Computed values

WC run on hexagonal ZrCo6Si6 (P6/mmm) (remark: doubtful: it includes the strain energy of another functional's geometry) finished: energy of formation = -0.66 eV/atom
DFT (LDA) run on Mg2Si (Fm-3m) (remark: doubtful: it includes the strain energy of another functional's geometry) finished: energy of formation = -0.17 eV/atom; vs experiment: formation enthalpy = -67 kJ/mol
rev-vdW-DF2 run on rhombohedral Ir3NiB3 (R-3) (remark: doubtful: it includes the strain energy of another functional's geometry) finished: energy of formation = -0.16 eV/atom
DFT-r2SCAN run on rhombohedral Cu6Se3SCl4 (R3) finished: energy of formation = -0.29 eV/atom
PET-OMat-S (machine-learned potential) run on chalcopyrite silver aluminum sulfide (I-42d) finished: energy of formation = -0.77 eV/atom
DFT-HSE06 run on monoclinic La3NiCu3 (C2/m) (remark: doubtful: it includes the strain energy of another functional's geometry) finished: energy of formation = -0.22 eV/atom
BEEF-vdW run on monoclinic Au2CuAgGe8P8 (P2) (remark: doubtful: it includes the strain energy of another functional's geometry) finished: energy of formation = 0.19 eV/atom
PET-OMAD-S (machine-learned potential) run on Ca2YAu3 (Cmmm) finished: energy of formation = -0.79 eV/atom
BEEF-vdW run on hexagonal Y2CuAl3 (P63/mmc) (remark: doubtful: it includes the strain energy of another functional's geometry) finished: energy of formation = -0.48 eV/atom
rVV10 run on monoclinic MnGeCl4 (C2/m), 2D form, thickness 1 layer finished: energy of formation = -1.05 eV/atom
TM run on tetragonal ordered Hf0.2Ti0.8N (I4/mmm) (remark: doubtful: it includes the strain energy of another functional's geometry) finished: energy of formation = -1.83 eV/atom
LDA+SOC run on trigonal YSiTe3 (P-31m) (remark: doubtful: it includes the strain energy of another functional's geometry) finished: energy of formation = -0.71 eV/atom
DFT (LDA) run on tetragonal CaNbIr2Al (I-4m2) (remark: doubtful: it includes the strain energy of another functional's geometry) finished: energy of formation = -0.59 eV/atom
HSE06+D3(BJ) run on trigonal HfTi2Se6 (P-31m), 2D form, thickness 1 layer (remark: doubtful: it includes the strain energy of another functional's geometry) finished: energy of formation = -1.18 eV/atom
DFT-PBEsol run on rhombohedral V8Ga4B3C (R3m) finished: energy of formation = -0.42 eV/atom
DFT-r2SCAN run on monoclinic ordered NbAs0.5P0.5 (C2) finished: energy of formation = -0.94 eV/atom
DFT-r2SCAN run on monoclinic ZnGe2O5 (C2/c) finished: energy of formation = -1.78 eV/atom
DFT-HSE06 run on tetragonal CaCu2GeS4 (I-42m) finished: energy of formation = -0.88 eV/atom
DFT-r2SCAN run on tetragonal ordered MgZr0.5Ti0.5 (P4mm) finished: energy of formation = 0.02 eV/atom
DFT-HSE06 run on tetragonal YPt5Al2 (I4/mmm) (remark: doubtful: it includes the strain energy of another functional's geometry) finished: energy of formation = -1.26 eV/atom
SevenNet-l3i5 (machine-learned potential) run on La2GaTe (Cmcm) finished: energy of formation = -1.11 eV/atom
DFT-PBEsol run on orthorhombic ordered Mg0.5Zn0.5O (Pna21) finished: energy of formation = -2.11 eV/atom
PET-MAD-S 1.6 (machine-learned potential) run on monoclinic ordered Mg0.5Zn0.5S0.75Te0.25 (Cm) finished: energy of formation = -1.15 eV/atom
DFT-PBEsol run on orthorhombic ordered Mn2IrRh2PtAl0.5Ga1.5 (Fmm2) finished: energy of formation = -0.48 eV/atom